Simulation summary

| Crystal | Space group | Case | experiment | Functional | Atomic volume [Å3/atom] |
|---|---|---|---|---|---|
| rubidium oxide | R-3m, #166 | - | Rb2O (Fm-3m): volume 25.52 Å³/atom (diffraction) | SevenNet-0 (machine-learned potential) | 33.5 |
| Gd3NbO7 | C2221 | at 5 GPa | - | r²SCAN | 13.3 |